DFT results

| formula | symmetry | case | method | remark | result | expt. |
|---|---|---|---|---|---|---|
| orthorhombic TaVSe5 | #31 | - | PBE | - | E_f -0.41 eV per atom | - |
| orthorhombic Si3GeSn2 | #44 | +1.5% biaxial strain in the (001) plane, other dimensions held | PET-OMAD-S (machine-learned potential) | - | energy relative to the unstrained structure 4.765 meV/atom; average in-plane stress (tensile positive) 1.986 GPa | - |
| BiSbTe3 | - | free-standing 2D crystal | PBE0@PBE | - | valence band maximum below the vacuum level 5.76 eV | - |
| inverse perovskite Ca3PbO | - | - | PBE+D3(BJ) | - | GH 47.79 GPa; Young's modulus E in the Hill approximation 110.8 GPa; C11 110.3 GPa; C12 26.20 GPa; C44 52.03 GPa; Poisson's ratio (Voigt–Reuss–Hill average) 0.160 | - |
| Ge3Si7 | R3m | +0.8% biaxial strain in the (010) plane | PET-OMAD-S (machine-learned potential) | - | mean atomic volume 21.0 Å³ per atom | - |
| cubic PtIrSi | #216 | - | PBEsol | - | DOS within ~0.2 eV of EF 0.292 states/eV per atom; mean magnitude of the group velocity on the Fermi surface 10.59 10⁵ m/s | - |
| orthorhombic Ga2B2N3Sb | #25 | - | rSCAN | - | DOS within ~0.2 eV of EF 0.117 states/eV per atom | - |
| orthorhombic PdNiGe | #31 | - | PBEsol | - | DOS within ~0.4 eV of EF 0.389 states/eV per atom | - |
| ZrNBr | Pmmn | - | HSE06@PBE | - | computed energy band gap 3.11 eV | - |
| bismuth tellurochloride (BiTeCl) | - | free-standing 2D crystal | PBEsol | - | E_f -0.40 eV per atom | - |
| TiTaW2 | Pmmm | - | EAM (force field) | without LO-TO splitting | highest phonon wavenumber at q = 0 (without LO–TO splitting) 282 1/cm | - |
| Sc2TaBiN4 | P-6m2 | +1.5% uniaxial strain along [1-100] | PET-OMAD-S (machine-learned potential) | - | mean atomic volume 12.1 Å³ per atom | - |
| cubic ordered Mg0.75Cd0.25O | #221 | +1% biaxial strain in the (001) plane | PBEsol | - | mean atomic volume 10.7 Å³ per atom | - |
| Ge3Sb4 | I-43d | - | PBEsol | doubtful; without LO-TO splitting | highest phonon wavenumber at q = 0 (without LO–TO splitting) 148 1/cm | - |
| orthorhombic ordered Hf0.75Zr0.25O2 | #38 | - | PBEsol | - | computed direct gap Eg,dir 4.446 eV | - |
| ScFeGe | P-62m | - | PBEsol | - | E_f -0.61 eV per atom | - |
| YLuAl2O6 | P-3m1 | -1% biaxial strain in the (10-10) plane | r2SCAN | - | lattice parameter c 11.32 Å; crystallographic density Dx 6.011 g/cc; average nearest-neighbour interatomic distance 1.915 Å; shortest Lu–neighbor distance in the first coordination shell 2.214 Å; largest Lu–ligand distance in the first coordination shell 2.226 Å; εzz (z normal to the (10-10) plane) 1.044 % | - |
| A15 Nb3Bi | - | - | PBEsol | - | mean atomic volume 18.8 Å³ per atom | - |
| trigonal ordered SnS1.5Se0.5 | #156 | - | LDA | - | mean atomic volume 21.8 Å³ per atom | - |
| zincblende boron nitride | - | +3% uniaxial strain along [111], other dimensions held | HSE06 | - | computed energy band gap 5.84 eV | unstrained BN (cubic, F-43m): band gap 6.0 eV (uncertainty 0.5 eV, X-ray emission spectra) |
| orthorhombic ordered Na0.5Li0.5C | #44 | - | PW91 | - | minimum optical phonon frequency ω_min at the Γ point (imaginary modes negative) 171.1 1/cm | - |
| KScSn2O6 | Amm2 | at 16 GPa | PBE0 | - | computed direct gap Eg,dir 6.014 eV | - |
| tetragonal HfVN2 | #123 | - | WC | - | DOS within ~0.2 eV of EF 0.707 states/eV per atom; mean magnitude of the group velocity on the Fermi surface 4.113 10⁵ m/s | - |
| cubic calcium fluoride | - | - | SevenNet-0 (machine-learned potential) | without LO-TO splitting | highest phonon wavenumber at q = 0 (without LO–TO splitting) 294 1/cm | highest zone-centre phonon 320 cm⁻¹ (fluorite, Raman spectroscopy) |
| orthorhombic CuNiF4 | #65 | +3% uniaxial strain along [100], other dimensions held | WC | - | DOS within ~0.2 eV of EF 0.833 states/eV per atom; spin polarization near the Fermi level -10.13 %; highest spin moment of any atom 1.632 Bohr magnetons | - |
| orthorhombic Ca3ZnO4 | #25 | - | vdW-DF-cx | doubtful | hole conductivity effective mass (directional harmonic mean) 1.458 m_e | - |
| cubic Ba2ZnSeO6 | #225 | - | PBE | - | E_f -1.70 eV per atom | - |
| zinc-blende CdTe | F-43m | - | r2SCAN | - | K0 41 GPa | bulk modulus 42 GPa (zincblende, powder, high-pressure XRD) |
| CuCrNI | R3m | - | LDA | not the ground state | E_f -0.04 eV per atom | - |
| trigonal Zr2HfO6 | #164 | at 7.5 GPa | PBE | - | hole conductivity effective mass (directional harmonic mean) 0.713 m_e | - |
| monoclinic NaLi2F3 | #11 | - | PW91 | doubtful: it includes the strain energy of another functional's geometry | E_f -2.85 eV per atom | - |
| trigonal copper gallium sulfide (CuGaS2) | #156 | - | SevenNet-l3i5 (machine-learned potential) | - | C44 20.58 GPa; Poisson's ratio (Voigt–Reuss–Hill average) 0.335; polycrystalline P-wave velocity 4.925 km s⁻¹; transverse elastic wave velocity in the polycrystal 2.452 km s⁻¹; θD from the mean sound velocity 305.5 K | CuGaS2 (I-42d): Debye temperature 356 K (T to 0 K limit) |